DFT results

Task: estimate the PBEsol result for Sc2HfZrN2O4 [C2, no. 5].
Answer: CBM effective mass 0.57 m0

Q: What does PBEsol give for Li5PS [P4/mmm]?
A: The C13 is 26.07 GPa, the C33 is 72.71 GPa, the C44 is 49.56 GPa, the ν_VRH is 0.157, the v_L (polycrystal) is 7.535 km s⁻¹ and the S-wave velocity of the polycrystalline material is 4.806 km s⁻¹.

Q: What does PBEsol give for Mg2In3GaO8 [R-3m, no. 166]?
A: The C13 is 93.50 GPa, the C33 is 253.0 GPa, the C44 is 57.79 GPa, the ν_VRH is 0.313, the v_L (polycrystal) is 6.335 km s⁻¹ and the S-wave velocity of the polycrystalline material is 3.307 km s⁻¹.

Q: What does AK13 give for Rb2MgI2Cl2 [I4/mmm, no. 139]?
A: The hole eff. mass (directional harmonic avg.) is 1.421 m0.

Task: estimate the r²SCAN+D3(BJ) result for ordered WS1.5Se0.5 [P3m1, no. 156].
Answer: E_f -0.88 eV/atom

Q: What does mBJ give for Cs2KRhF6 [Fm-3m]?
A: The calculated direct band gap is 3.979 eV.

Task: estimate the PBEsol result for La2Ir2Ni [Immm, no. 71] (+3% biaxial strain in the (001) plane) (remark: without LO-TO splitting).
Answer: highest Γ-point phonon frequency 196 cm⁻¹

Task: estimate the PBEsol result for CoGa2Se4 [I-42m] (on the lattice of MnGa2Se4).
Answer: magnetic moment per atom 0.00 μB/atom

Task: estimate the PBEsol+DMFT result for Ni2SiO4 [Fd-3m, no. 227] (+0.8% biaxial strain in the (110) plane).
Answer: largest lasting magnetic moment of any d shell in the paramagnetic regime 1.880 μ_B and largest instantaneous d-electron local moment 1.912 μ_B

Task: estimate the HSE06 result for Mg2Cd5STe6 [R3m, no. 160] (+2.4% biaxial strain in the (0001) plane).
Answer: calculated energy band gap 1.33 eV

Q: What does r²SCAN+rVV10 give for Ge3S4Te2 [P3m1, no. 156] (on the lattice of Sn3S4Te2)?
A: The wavenumber of the lowest-lying optical phonon at the Brillouin zone centre (negative if imaginary) is 11.05 cm⁻¹.

Task: estimate the PBEsol result for VFeRhPt [Pmmm] (+1% uniaxial strain along [001]) (remark: doubtful).
Answer: volume per atom 13.2 Å³ per atom

Q: What does HSE06 give for LaPdZnGe2 [I-4m2, no. 119] (-1% biaxial strain in the (110) plane)?
A: The calculated energy band gap is 0.00 eV.

Q: What does LDA give for Rh3Zn [Pm-3m, no. 221]?
A: The E_f is -0.09 eV/atom.

Q: What does PBEsol give for ScGa3Al2 [P-3m1]?
A: The C33 is 156.0 GPa, the C44 is 48.38 GPa, the c-axis Drude plasma frequency is 3.206 eV, the basal-plane ρλ is 21.08 10⁻¹⁶ Ω m², the ν_VRH is 0.265 and the v_L (polycrystal) is 5.303 km s⁻¹.

Q: What does PBEsol give for B3 MgSe (+1.2% biaxial strain in the (111) plane) (remark: without LO-TO splitting)?
A: The highest Γ-point phonon frequency is 266 cm⁻¹.

Task: estimate the GLLB-SC result for K3TeH [Pm-3m, no. 221].
Answer: calculated direct band gap 6.056 eV

Q: What does rev-vdW-DF2 give for ZrTiPd [P4/nmm, no. 129] (-0.8% biaxial strain in the (001) plane)?
A: The mean density of states in a window of roughly ±0.2 eV centred on E_F is 0.897 states/eV per atom, the E_strained − E_unstrained is 0.865 meV per atom and the average of the two in-plane principal stresses (tension taken as positive) is -0.581 GPa.

Task: estimate the PBEsol result for Sc2ZrAgCu2Al3 [Amm2, no. 38].
Answer: E_f -0.41 eV/atom

Task: estimate the r²SCAN result for β-CuAlO2.
Answer: volume per atom 11.0 Å³ per atom
When CuAlO2 (R-3m) is measured, the volume is 10.04 Å³/atom (diffraction).

Task: estimate the PBEsol+D3(BJ) result for Ba2BeN2 [I4/mmm, no. 139] (+1.5% uniaxial strain along [100], other dimensions held) (remark: doubtful).
Answer: ε(0) 41.4

Q: What does r²SCAN+rVV10 give for Sc3HfZr2Ni6 [C2/m] (+2% biaxial strain in the (001) plane)?
A: The mean density of states in a window of roughly ±0.4 eV centred on E_F is 0.780 states/eV per atom, the E_strained − E_unstrained is 6.302 meV per atom and the average of the two in-plane principal stresses (tension taken as positive) is 3.040 GPa.

Task: estimate the modified Tersoff (force field) result for Si-III (at 4 GPa) (remark: without LO-TO splitting).
Answer: highest Γ-point phonon frequency 553 cm⁻¹
As measured, Si (Fd-3m) at ambient pressure has a highest zone-centre phonon of 520 cm⁻¹ (Raman scattering).

Task: estimate the PBEsol result for Ag5Pd [P-62m, no. 189].
Answer: wavenumber of the lowest-lying optical phonon at the Brillouin zone centre (negative if imaginary) 73.71 cm⁻¹